First-principles data

Hf₃Fe₄Ga (space group #166) by rVV10 (remark: without LO-TO splitting) → highest phonon wavenumber at q = 0 (without LO–TO splitting) 242 cm^-1
half-Heusler TiPtGe (space group #216), -0.75% uniaxial strain along [110] by DFT (r2SCAN) → volume 17.5 Å³/atom
Ruddlesden–Popper Sr3Ti2O7 (space group I4/mmm), -1.5% biaxial strain in the (110) plane by DFT (r2SCAN) → electron band mass 0.63 m0
nitrous oxide (N₂O) (space group #62), at 6 GPa by HSE06+D3 → calculated band gap 7.25 eV
BaRhSeO₆ (space group #149) by DFT (r2SCAN) → density 5.347 g/cm³, average nearest-neighbor distance 1.935 Å, cell parameter a 5.071 Å, c 5.789 Å, average distance from the Se site to its 6 nearest neighbors 1.823 Å
La₃LuSc₂O₉ (space group #156), -1% biaxial strain in the (0001) plane by hybrid DFT (HSE06) → electron band mass 1.58 m0
Al₂SSeTe (space group #8) by SevenNet-l3i5 (machine-learned potential) → bulk modulus B_0 24 GPa
MgVF₆ (space group #139) by DFT (PBEsol) → net magnetic moment μ 0.12 μB per atom
NbZnCd2In3 (space group C2/m) by hybrid DFT (HSE06) → volume 22.0 Å³/atom
TaCu (space group Pm-3m) by RPA@r2SCAN (remark: doubtful: it includes the strain energy of another functional's geometry) → enthalpy of formation 0.20 eV per atom
ordered ScSi₁.₂₅Ge₀.₇₅ (space group #8) by revTPSS → density of states within about 0.4 eV of the Fermi energy 0.400 states/eV per atom
PuAl₃ (space group #221) by DFT (r2SCAN) (remark: not the ground state) → enthalpy of formation -0.35 eV per atom [measured: PuAl3 (phase not stated): formation enthalpy = -180.8 kJ/mol]
Co₄PtPd₃ (space group #160) by DFT-LDA → net magnetic moment μ 1.01 μB per atom
C₄H₁₆B₅NO₁₁ (space group #1), -1.5% biaxial strain in the (001) plane by HSE12 → electron band mass 0.72 m0
C₄H₅F₃O₃ (space group #2), at 1.5 GPa by PET-OMat-S+D3(BJ) (machine-learned potential) → volume 9.0 Å³/atom [measured: C4H5F3O3 (P-1) at ambient pressure: volume = 9.98 Å³/atom (100 K, diffraction)]
LuCrB₄ (space group #65) by PET-OMat-S (machine-learned potential) → bulk modulus B_0 218 GPa
AlAsO4 (space group C2221), -3% biaxial strain in the (001) plane, other dimensions held by HSEsol → calculated band gap 6.16 eV
Au₂NiSn (space group #123) by GAM (remark: without LO-TO splitting) → highest phonon wavenumber at q = 0 (without LO–TO splitting) 165 cm^-1
MgVGaO₄ (space group #74) by BEEF-vdW (remark: doubtful: it includes the strain energy of another functional's geometry) → enthalpy of formation -2.32 eV per atom
PbGeTe₆ (space group #123), +1.6% biaxial strain in the (110) plane by DFT (PBEsol) (remark: doubtful) → E(ε) − E(0) 2.589 meV atom⁻¹
ZrNbMn₂ (space group #123) by DFT (r2SCAN) → density of states within about 0.2 eV of the Fermi energy 1.098 states/eV per atom, spin polarisation in the vicinity of the Fermi level -32.72 %, maximum local spin moment 2.769 μB
ZrMnZn3Hg (space group R3m), +1.6% uniaxial strain along [0001] by HSE12s → net magnetic moment μ 0.59 μB per atom
LiLa₂AgO₂Te₂ (space group #115) by DFT (PBEsol) → enthalpy of formation -2.14 eV per atom
Cs2KTiF6 (space group Fm-3m) by DFT (PBEsol) → volume 18.5 Å³/atom [measured: volume = 18.93 Å³/atom (diffraction)]